| formula | symmetry | system | method | remark | result | expt. |
|---|---|---|---|---|---|---|
| ferroelectric LiNbO3 | R3c | (11-20)-oriented surface, 5.2 Å film | SevenNet-0 (machine-learned potential) | - | surface energy σ 0.76 J/m² | - |
| magnesium zinc gallium oxide MgZnGa4O8 | F-43m | neutral antisite Zn on the Ga sublattice, 28-atom cell | PBE | - | net spin magnetisation per cell 0.999 μB; maximum site-projected spin moment 0.119 μB | - |
| AlB3Sb3As | R3m | - | r2SCAN | doubtful: it includes the strain energy of another functional's geometry | formation energy per atom 0.31 eV per atom | - |
| MnBi2Te4 | - | neutral Mn vacancy in a sheet, under +0.8% of biaxial strain in its plane, 28-atom cell | PBEsol | - | height difference Δz between the highest and lowest atoms 10.67 Å; average outward displacement of the defect's nearest neighbors 0.027 Å; maximum atomic displacement in the host lattice 0.240 Å | - |
| Zr2SiGe | P21/m | (010)-oriented surface, 3.9 Å film | LDA | doubtful: it includes the strain energy of another functional's geometry | surface energy σ 2.10 J/m² | - |
| barium iron tantalum oxide Ba2FeTaO6 | P4/mmm | H atom occupying an O lattice site (next to 2 Fe), 16.7% H | LDA | - | lattice parameter a 3.971 Å; unit cell dimension c 7.823 Å; average distance from the dopant site to its 2 nearest neighbors 1.987 Å; volumetric strain based on volume per atom -1.901 % | - |
| MoRu | P-6m2 | neutral Ru vacancy, 36-atom cell | PBE | - | mean density of states in a window of roughly ±0.4 eV centred on EF 0.988 states/eV per atom | - |
| CdCl2 | R-3m | neutral Cl interstitial, 48-atom cell, Cd-rich | r2SCAN+D3(BJ)-ATM | doubtful: it includes the strain energy of another functional's geometry | formation energy E_f 3.81 eV | - |
| rutile GeO2 | P42/mnm | N atom occupying an O lattice site, 1 in 16 | SevenNet-0 (machine-learned potential) | - | substitutional energy 4.75 eV | - |
| potassium bromide KBr | Pm-3m | Se atom occupying a Br lattice site, 1 in 16 | MACE-MPA-0+D3(BJ) (machine-learned potential) | - | substitutional energy 2.83 eV | - |
| Si3Ge3N8 | C2 | - | PBE+D3(BJ) | doubtful | directionally averaged hole effective mass (harmonic mean) 1.390 m_0 | - |
| Al5InGa2Te3Se5 | Pm | - | r2SCAN+D3(BJ) | - | directionally averaged hole effective mass (harmonic mean) 0.398 m_0; mixing enthalpy with respect to Pm In6Ga2Te3Se5 and Pm Al6Ga2Te3Se5 -5.333 meV/atom | - |
| sodium zinc antimonide NaZnSb | - | (100) film, about 11 Å thick | PBEsol | - | mean density of states in a window of roughly ±0.2 eV centred on EF 0.080 states/eV per atom | - |
| aluminum gallium arsenide Al2GaAs3 | P3m1 | - | MACE-MPA-0 (machine-learned potential) | - | formation energy per atom -0.44 eV per atom | - |
| copper gallium sulfide CuGaS2 | P3m1 | (11-20)-oriented surface, 3.7 Å film | LDA | - | E_vac − E_CBM 3.57 eV | - |
| Si4GeC3 | P-43m | - | r2SCAN | - | ρ 3.627 g cm⁻³; mean distance to the closest neighbouring atom 1.995 Å; lattice parameter a 4.660 Å; mean bond length at the C site for 4-fold coordination 1.966 Å; mean bond length at the Ge site for 4-fold coordination 2.195 Å | - |
| intermetallic Mn3Sn | - | (0001) film, about 8 Å thick | PBEsol | - | mean density of states in a window of roughly ±0.2 eV centred on EF 1.130 states/eV per atom; near-EF spin polarization -3.84 %; maximum site-projected spin moment 2.618 μB | - |
| scandium indium gallium oxide Sc2InGaO6 | R3 | - | PBE | - | mixing enthalpy with respect to R32 ScInO3 and R32 ScGaO3 -1.132 meV/atom | - |
| MgCdSSe | P3m1 | - | SevenNet-0 (machine-learned potential) | - | V/N 26.5 Å³ per atom | - |
| Bi4Sb4Se6Te5S | Pm | - | PBE+D3(BJ) | doubtful | electron effective mass 0.25 m_0 | - |
| AgTaS3 | Cmcm | - | PET-OMAD-S (machine-learned potential) | - | formation energy per atom -0.75 eV per atom | - |
| intermetallic WMo | - | (001) film, about 13 Å thick ({110} on the underlying cubic axes), with Nb for the outermost Mo | PBEsol | doubtful: the average over energy may be far from the value at the Fermi level itself, and can even change the other way | mean density of states in a window of roughly ±0.2 eV centred on EF 0.728 states/eV per atom | - |
| ScInN2 | I41/amd | neutral N vacancy, 32-atom cell | PBEsol | - | average outward displacement of the defect's nearest neighbors -0.009 Å; maximum atomic displacement in the host lattice 0.209 Å | - |
| Sn3SSe5 | R3 | sheet, 2 layers | HSE06@PBE | - | calculated minimum direct band gap 1.525 eV | bulk Sn3SSe5 (alloy, P-3m1): optical gap = 1.41 eV (300 K, piezoreflectance) |
| wurtzite AlN | P63mc | (11-20)-oriented surface, 7.8 Å film | revPBE | doubtful: it includes the strain energy of another functional's geometry | surface energy σ 2.14 J/m² | - |
| zirconium titanium silicide ZrTiSi4 | F222 | - | LDA | - | mean density of states in a window of roughly ±0.4 eV centred on EF 0.374 states/eV per atom | - |
| tetragonal rutile VO2 | - | - | PBE | - | V/N 10.0 Å³ per atom | volume = 9.77 Å³/atom (diffraction) |
| rock-salt TiN | Fm-3m | (001) surface, 19.1 Å film | PET-OMat-S (machine-learned potential) | - | surface energy σ 1.10 J/m² | - |
| intermetallic WNb | Cmmm | (010)-oriented surface, 18.2 Å film | PBE | - | work function Φ 4.61 eV | - |
| SiO2 | Pna21 | (010)-oriented surface, 7.0 Å film | PBE | - | E_vac − E_CBM 4.37 eV | SiO2 (amorphous): electron affinity = 0.9 eV (300 K, approximate) |
| CsKRb2Zr2F12 | P3m1 | - | vdW-DF | - | V/N 19.1 Å³ per atom | - |
| Cd4Se3Te | Pmm2 | - | AM05 | - | calculated band gap 0.40 eV | - |